Calculations on 1T-platinum disulfide with rev-vdW-DF2 yield an incompressibility of 52 GPa.
Calculations on Ti₆Al₂O (space group Fm3̄m, cubic) with GGA-PBEsol yield an incompressibility of 143 GPa.
With GGA-PBEsol, we obtain for Li₃CrH₆ (space group C2/m, monoclinic) an incompressibility of 43 GPa.
Calculations on Sc4CoCu3 (space group Pmm2) with MACE-MPA-0 (machine-learned potential) yield an incompressibility of 76 GPa.
Calculations on ScAgSe₂ (space group P3m1, trigonal) with r²SCAN yield an incompressibility of 63 GPa.
Calculations on RbKZrCl₆ (space group I4̄, tetragonal) with PET-OMAD-S+D3(BJ) (machine-learned potential) yield an incompressibility of 18 GPa.
With SevenNet-l3i5 (machine-learned potential), we obtain for Ti4AuTl3 (space group P4/mmm) (remark: doubtful: it relaxed to a cell whose proportions differ from the given one's by over 8%) an incompressibility of 95 GPa.
With Stillinger-Weber (force field), we obtain for CdHg₂S₂Se (space group Cmc2₁, orthorhombic) an incompressibility of 61 GPa.
Calculations on CsRbAgBi (space group Ama2, orthorhombic) with HSE yield an incompressibility of 13 GPa.
With PET-OMAD-S (machine-learned potential), we obtain for ScAuGa (space group P6̄2m, hexagonal) an incompressibility of 108 GPa.
With PET-OMat-S (machine-learned potential), we obtain for Fe₂NiZnC (space group P4/mmm, tetragonal) an incompressibility of 191 GPa.
Calculations on CoPdSi₄ (space group P4/mmm, tetragonal) with PET-OMat-S (machine-learned potential) yield an incompressibility of 132 GPa.
With rVV10, we obtain for CdLa₂MnO₆ (space group R3̄, rhombohedral) an incompressibility of 137 GPa.
With GGA-PBEsol, we obtain for UFe₆Ge₆ (space group P6/mmm, hexagonal) an incompressibility of 162 GPa.
Calculations on MnFePd₂ (space group I4/mmm, tetragonal) with r²SCAN (remark: not the ground state) yield an incompressibility of 155 GPa.
Calculations on Cr₅Au₃ (space group P4/mmm, tetragonal) with GGA-PBEsol (remark: doubtful) yield an incompressibility of 148 GPa.
With r²SCAN, we obtain for RbGaP (space group C2/m, monoclinic) an incompressibility of 30 GPa.
Calculations on ordered Ge₀.₈₇₅Sn₀.₁₂₅ (space group P4̄3m, cubic) with r²SCAN yield an incompressibility of 65 GPa.
Calculations on C6H18N8O6Se2 (space group P-1) with r2SCAN+D3(BJ) yield an incompressibility of 22 GPa.
Calculations on Mg₄MnSe₄Te (space group I4̄, tetragonal) with PET-OMat-S (machine-learned potential) yield an incompressibility of 43 GPa.
Calculations on C₅H₅BrIN (space group P2₁/m, monoclinic) with PET-MAD-S 1.6+D3(BJ) (machine-learned potential) yield an incompressibility of 11 GPa.
In the lab, Cr2N (P-31m) shows a bulk modulus of 275 GPa (powder, synchrotron X-ray diffraction in a diamond anvil cell). Calculations on beta-Cr2N (space group P-31m) with GGA-PBEsol yield an incompressibility of 316 GPa.
With r²SCAN, we obtain for RuPt₃ (space group Pm3̄m, cubic) an incompressibility of 288 GPa.
With GGA-PBEsol, we obtain for Y3FeGa5 (space group P-62m) an incompressibility of 87 GPa.
With r²SCAN, we obtain for SrLi₆Zn₄ (space group P6̄m2, hexagonal) (with the lattice vectors of SrMg₆Zn₄) an incompressibility of 19 GPa.
Calculations on MgNi₂ (space group Pnma, orthorhombic) with MACE-MPA-0 (machine-learned potential) yield an incompressibility of 110 GPa.
Calculations on Ag₂ZnSiTe₄ (space group I4̄, tetragonal) with GGA-PBEsol yield an incompressibility of 52 GPa.
With HSE, we obtain for Hg3ZnSTe3 (space group R3m) an incompressibility of 45 GPa.
With MACE-MPA-0 (machine-learned potential), we obtain for ScCo₂Sn (space group Pm3̄m, cubic) an incompressibility of 128 GPa.
Calculations on Nb₂Mo₅Co (space group Pmmm, orthorhombic) with PET-OMat-S (machine-learned potential) yield an incompressibility of 215 GPa.
Calculations on Mo₄AlGeC₂ (space group P6̄m2, hexagonal) (with the lattice vectors of Nb₄AlGeC₂) with HSE yield an incompressibility of 146 GPa.
Calculations on PbGeSO₆ (space group P312, trigonal) with GGA-PBEsol yield an incompressibility of 132 GPa.